Simulation summary

FeK₂C₄O₄ (Fddd), rhodium dopant on an iron site, site fraction 1/4 by HISS => calculated maximum gap around the Fermi energy 2.820 eV, calculated HOMO-LUMO gap 0.304 eV, total spin moment m_s of the cell 1 μB, maximum atom-resolved spin moment 0.073 μB
CdSr₂O₃ (Immm), neutral native oxygen interstitial, 30-atom simulation cell by HSE06 => calculated maximum gap around the Fermi energy 3.431 eV, calculated HOMO-LUMO gap 3.431 eV
Bi₃LuO₆ (R-3) by HSE06 => calculated maximum gap around the Fermi energy 3.591 eV, calculated HOMO-LUMO gap 3.591 eV
6H-SiC (P6₃mc) by DD-RSH-CAM => calculated maximum gap around the Fermi energy 3.196 eV, calculated HOMO-LUMO gap 3.196 eV; vs experiment: band gap = 2.9 eV (6H, 298 K)
Si₁₀C₉Br (Cm), dopants far apart by LDA => calculated maximum gap around the Fermi energy 0.318 eV, calculated HOMO-LUMO gap 0.000 eV
ordered Ge₀.₇₅Si₀.₂₅C (P-6m2), neutral antisite silicon on the germanium sublattice (site 2 of 2), 32-atom simulation cell by HSE06+D3(BJ) => calculated maximum gap around the Fermi energy 2.274 eV, calculated HOMO-LUMO gap 2.274 eV
V₃BaO₈ (P2₁/m), strontium dopant on a barium site, site fraction 1/4 by r2SCAN => calculated maximum gap around the Fermi energy 1.492 eV, calculated HOMO-LUMO gap 0.980 eV
Ruddlesden-Popper TiSr₂O₄ (I4/mmm), lead dopant on a titanium site, site fraction 1/5 by MVS => calculated maximum gap around the Fermi energy 2.954 eV, calculated HOMO-LUMO gap 2.954 eV; vs experiment: undoped TiSr2O4 (I4/mmm): band gap = 3.52 eV (powder, 295 K, diffuse reflectance)